formula & symmetry & system & theory & computed maximum bandgap in the neighbourhood of the Fermi energy [eV] & computed electronic gap between occupied and empty levels [eV] & measured \\
\hline
PtTl$_{2}$Cl$_{6}$ & Fm$\bar{3}$m & Ga substitutional on Pt (Ga$_\text{Pt}$), 1 out of 4 & HSE06 & 2.932 & 0.000 & - \\
MnMg$_{3}$O$_{4}$ & Pmmm & F substitutional on O (F$_\text{O}$) (site 1 of 3), 1 out of 16 & TASK & 3.134 & 0.000 & - \\
Ga$_{4}$InN$_{5}$ & Cm & - & HSE06 & 2.209 & 2.209 & Ga4InN5 (alloy, P63mc): band gap 2.58 eV (film, 51 nm, band-edge photoluminescence peak) \\
Pb$_{4}$Se$_{3}$Te & Cmmm & Sb substitutional on Te (Sb$_\text{Te}$), 1 out of 4 & r²SCAN & 0.343 & 0.000 & - \\